{"formula": "(110) SbVSe4 surface", "sg": "Imma, no. 74", "case": "7.7 Å film", "xc": "PBE", "calculated band gap [eV]": 0.0}
{"formula": "B19 TiPt", "case": "neutral antisite titanium on the platinum sublattice, 32-atom cell, Ti-rich", "xc": "PBE", "formation energy [eV]": 0.0}
{"formula": "(11-20) CdZn3O4 surface", "sg": "P3m1, no. 156", "case": "6.6 Å film", "xc": "MACE-MPA-0 (machine-learned potential)", "surface energy [J/m2]": 0.7}
{"formula": "Ba2ScTaO6", "sg": "P4/mmm, no. 123", "case": "neutral oxygen vacancy defect (next to 2 Sc), 30-atom cell, from the pure elements", "xc": "PBE", "formation energy [eV]": 5.4}
{"formula": "LaMnAs", "sg": "P4/nmm", "case": "(100) surface, 8.0 Å film", "xc": "PBEsol", "work function [eV]": 2.7}
{"formula": "ZnZr2PdIn", "sg": "Cmmm, no. 65", "xc": "SCAN", "remark": "doubtful: it includes the strain energy of another functional's geometry", "formation energy [eV/atom]": -0.6}
{"formula": "(110) cubic zirconium carbide surface", "case": "10.0 Å film", "expt.": "ZrC (Fm-3m): mean surface energy = 0.9 J/m²", "xc": "PBE", "surface energy [J/m2]": 3.2}
{"formula": "AuBe", "sg": "P213", "case": "(001) surface, 4.7 Å film", "expt.": "bulk AuBe (P213): band gap = 0 eV (a metal, no gap)", "xc": "r2SCAN", "calculated band gap [eV]": 0.0}
{"formula": "VPBr", "sg": "P63mc, no. 186", "case": "two-dimensional crystal, 2 layers", "xc": "LDA", "remark": "doubtful", "work function [eV]": 4.1}
{"formula": "TaNb2C3", "sg": "P-3m1", "case": "(10-10) surface, 5.4 Å film", "xc": "r2SCAN+rVV10", "remark": "doubtful: it includes the strain energy of another functional's geometry", "surface energy [J/m2]": 3.6}
{"formula": "(110) RuCoAl2 surface", "sg": "P4/mmm, no. 123", "case": "8.2 Å film", "xc": "PET-OMat-S (machine-learned potential)", "surface energy [J/m2]": 2.1}
{"formula": "LaAg2", "sg": "Imma, no. 74", "case": "silver-site cadmium, 1 in 16", "xc": "r2SCAN", "substitution energy [eV]": -0.1}
{"formula": "MgHf2Zr", "sg": "Pmm2", "case": "neutral Zr-on-Hf antisite (site 3 of 4), 24-atom cell, from the pure elements", "xc": "SevenNet-l3i5 (machine-learned potential)", "formation energy [eV]": 0.0}
{"formula": "Al2AsSb", "sg": "Pmm2", "xc": "PET-OMat-S (machine-learned potential)", "formation energy [eV/atom]": -0.3}
{"formula": "TiAl2", "sg": "I41/amd", "case": "(001) surface, 6.0 Å film", "xc": "revPBE", "remark": "doubtful: it includes the strain energy of another functional's geometry", "surface energy [J/m2]": 1.5}
{"formula": "NiAs-type nickel bismuthide", "xc": "PBEsol", "density of states within about 0.2 eV of the Fermi level [states/eV per atom]": 0.631}